compound, symmetry, case, functional, remark, volume [Å³/atom], observed
orthorhombic W3MoSe8, "Pmm2, no. 25", +2% biaxial strain in the (010) plane, GFN1-xTB (tight binding), -, 19.7, -
monoclinic CoNiO2, "P2/m, no. 10", +2.4% biaxial strain in the (001) plane, rigid-ion Morse (force field), doubtful: it relaxed to a cell whose proportions differ from the given one's by over 8%, 9.7, -
cubic LiBr, "Pm-3m, no. 221", -, r2SCAN meta-GGA, -, 21.8, LiBr (Fm-3m): volume = 20.81 Å³/atom (diffraction)
Ca2In, Pnma, +2% biaxial strain in the (001) plane, r2SCAN meta-GGA, -, 33.1, unstrained Ca2In (Pnma): volume = 32.53 Å³/atom (diffraction)
hexagonal CO2, "P6_422, no. 181", -, PW91, -, 8.3, "CO2 (Pa-3): volume = 14.82 Å³/atom (150 K, diffraction)"
BaEuSi4, P-3m1, -, DFT (PBE), -, 23.1, -
cubic Au2PtSn, "Fm-3m, no. 225", -, DFT (PBEsol), -, 17.7, -
rhombohedral Zn3InAlO6, "R3m, no. 160", at 2.5 GPa, DFT (PBEsol), -, 11.7, -
monoclinic ZrTi6N7, "C2/m, no. 12", +1.6% biaxial strain in the (001) plane, PET-OMAD-S (machine-learned potential), -, 9.9, -
monoclinic Ta3NbN4O4, "Cm, no. 8", -1% biaxial strain in the (100) plane, SevenNet-l3i5 (machine-learned potential), -, 13.7, -
monoclinic Rb2Fe3ZnF12, "C2/m, no. 12", -, PBE+U, -, 16.3, -
PtPdSi2, Pmc21, -, r2SCAN meta-GGA, -, 15.0, -
tetragonal CdZrO2Br2, "P4mm, no. 99", at 1 GPa, PBE+D3(BJ), -, 18.5, -
trigonal InAl5N3P3, "P3m1, no. 156", -, PET-OMAD-S (machine-learned potential), -, 15.6, -
monoclinic WMoP2As2, "Cm, no. 8", -, PET-MAD-S 1.6 (machine-learned potential), -, 16.0, -
monoclinic AlGa3O6, "Cm, no. 8", -, DFT (PBE), -, 10.6, -
tetragonal Ag3ScF2Cl4, "I4/mmm, no. 139", -, r2SCAN meta-GGA, -, 28.1, -
monoclinic Sr2ZrSnO6, "C2/m, no. 12", -0.75% biaxial strain in the (001) plane, rigid-ion Morse (force field), -, 13.6, -
trigonal MoSSe, "P3m1, no. 156", -3% biaxial strain in the (0001) plane, PBE+D3(BJ), -, 17.5, -
tetragonal VN, "P4/nmm, no. 129", at 8 GPa, vdW-DF-cx, -, 8.4, "VN (Fm-3m) at ambient pressure: volume = 8.82 Å³/atom (293 K, diffraction)"
tetragonal GeS2, "P4_2/nmc, no. 137", -, PBE+D3(BJ), -, 22.0, GeS2 (I-42d): volume = 22.88 Å³/atom (diffraction)
cubic Hf3TiN4, "Pm-3m, no. 221", +3% biaxial strain in the (001) plane, PET-OMAD-S (machine-learned potential), -, 11.5, -
tetragonal ThRu2Ge2, "I4/mmm, no. 139", -, DFT (PBEsol), -, 17.8, -
GeBi3SbTe7, P3m1, -, DFT-LDA, -, 31.4, -